L12 TiPt3 (Pm-3m): theory against experiment

Volume
- calculated, PBEsol: 14.81 Å³/atom
- calculated, r2SCAN: 15.07 Å³/atom
- calculated, EAM (force field): 15.49 Å³/atom
- calculated, vdW-DF2: 16.8 Å³/atom
- calculated, optB88-vdW: 15.43 Å³/atom
- calculated, HSE06: 14.94 Å³/atom
- calculated, HSEsol: 14.61 Å³/atom
- calculated, SevenNet-l3i5 (machine-learned potential): 15.42 Å³/atom
- calculated, PET-OMat-S (machine-learned potential): 15.35 Å³/atom
- calculated, sX-LDA: 14.44 Å³/atom
- calculated, PBE: 15.37 Å³/atom
- calculated, OFR2: 14.91 Å³/atom
- calculated, LDA: 14.52 Å³/atom
- calculated, BEEF-vdW: 15.57 Å³/atom
- experiment: 14.80 Å³/atom (diffraction)

Lattice constant a
- calculated, PBE: 3.946 Å
- calculated, PBEsol: 3.898 Å
- calculated, r2SCAN: 3.921 Å
- experiment: 3.916 Å (experimental value quoted from earlier literature)
- experiment: 3.898 Å (L1_2, 298 K)
- experiment: 3.89 Å (L1_2)